Computed values

[DFT (PBE)] SnSi2 (I4/mmm), -0.75% biaxial strain in the (110) plane: density of states N(E) averaged over approximately EF ± 0.2 eV = 0.448 states/eV per atom, average vF = 12.92 10⁵ m/s
[rev-vdW-DF2] HgRuP2 (R3m), at 1.5 GPa: density of states N(E) averaged over approximately EF ± 0.2 eV = 0.775 states/eV per atom, average vF = 3.822 10⁵ m/s
[DFT (PBE)] CuSn4 (Ccce) (remark: doubtful): density of states N(E) averaged over approximately EF ± 0.2 eV = 0.429 states/eV per atom
[LAK] SrSbP (P4/nmm), +1.6% biaxial strain in the (001) plane (remark: doubtful: the k-mesh, or the interpolation on it, may be too coarse): density of states N(E) averaged over approximately EF ± 0.2 eV = 0.109 states/eV per atom
[DFT (PBE)] PdAg5Sn2 (Pmm2): density of states N(E) averaged over approximately EF ± 0.2 eV = 0.291 states/eV per atom
[optB88-vdW] Hf2ZrNiSi4 (Pm), +2% uniaxial strain along [010]: density of states N(E) averaged over approximately EF ± 0.2 eV = 0.508 states/eV per atom
[DFT (PBEsol)] NiAg2Al5 (Pmm2), +1.2% biaxial strain in the (001) plane: density of states N(E) averaged over approximately EF ± 0.2 eV = 0.338 states/eV per atom, elastic strain energy = 1.635 meV atom⁻¹, ⟨σ∥⟩ (tension positive) = 1.595 GPa
[DFT (PBE)] NbPbS2 (P63/mmc): density of states N(E) averaged over approximately EF ± 0.2 eV = 0.327 states/eV per atom
[PW91] Si4GeC3 (P-43m), +2% uniaxial strain along [111], other dimensions held (remark: doubtful): density of states N(E) averaged over approximately EF ± 0.2 eV = 0.100 states/eV per atom
[DFT (PBEsol)] Zn2Bi (P6/mmm) (remark: doubtful): density of states N(E) averaged over approximately EF ± 0.2 eV = 0.365 states/eV per atom
[PW91] Au3Ag3In2 (P-6m2): density of states N(E) averaged over approximately EF ± 0.2 eV = 0.350 states/eV per atom
[r2SCAN meta-GGA] Co2PtNi (Cmmm): density of states N(E) averaged over approximately EF ± 0.2 eV = 0.753 states/eV per atom, average vF = 4.127 10⁵ m/s, spin polarization near EF = -61.73 %, maximum site-projected spin moment = 1.987 Bohr magnetons
[WC] Ac (Fm-3m): density of states N(E) averaged over approximately EF ± 0.2 eV = 1.975 states/eV per atom
[DFT (PBE)] ZnSnO3 (Cm) (remark: doubtful): density of states N(E) averaged over approximately EF ± 0.2 eV = 0.047 states/eV per atom
[r2SCAN meta-GGA] KAlRu2O6 (Imm2), +1% biaxial strain in the (001) plane, other dimensions held (remark: doubtful: the average over energy may be far from the value at the Fermi level itself, and can even change the other way): density of states N(E) averaged over approximately EF ± 0.2 eV = 0.583 states/eV per atom
[DFT-LDA] Ti2Ga2SnGe (P4mm), +1% uniaxial strain along [110]: density of states N(E) averaged over approximately EF ± 0.2 eV = 0.673 states/eV per atom
[SCAN] L21 Ni2CuSn: density of states N(E) averaged over approximately EF ± 0.2 eV = 0.544 states/eV per atom, average vF = 6.290 10⁵ m/s
[LAK] Ba2RuNbO6 (P4/mmm), +3% uniaxial strain along [110]: density of states N(E) averaged over approximately EF ± 0.2 eV = 0.209 states/eV per atom, spin polarization near EF = -82.06 %, maximum site-projected spin moment = 0.836 Bohr magnetons
[DFT (PBEsol)] TiNbCu2 (Pmm2), at 2 GPa: density of states N(E) averaged over approximately EF ± 0.2 eV = 0.718 states/eV per atom, average vF = 3.813 10⁵ m/s
[DFT (PBE)] BaHfInSi2 (Cmmm), at 1 GPa: density of states N(E) averaged over approximately EF ± 0.2 eV = 0.392 states/eV per atom
[DFT-LDA] BiFeO3 (R3c), -1% biaxial strain in the (0001) plane (remark: not the ground state): density of states N(E) averaged over approximately EF ± 0.2 eV = 0.606 states/eV per atom, spin polarization near EF = -63.65 %, maximum site-projected spin moment = 2.633 Bohr magnetons; vs experimental value: unstrained BiFeO3 (rhombohedrally distorted perovskite, R3c): ordered moment 4.11 μB (single crystal, for Fe)
[optB88-vdW] Ga4Sb3P (P-43m), +1% biaxial strain in the (001) plane: density of states N(E) averaged over approximately EF ± 0.2 eV = 0.021 states/eV per atom
[DFT (PBE)] Li3AuBr4 (I4/mmm): density of states N(E) averaged over approximately EF ± 0.2 eV = 0.087 states/eV per atom
[revPBE] Co2Pt2GeSi3 (Pm): density of states N(E) averaged over approximately EF ± 0.2 eV = 0.183 states/eV per atom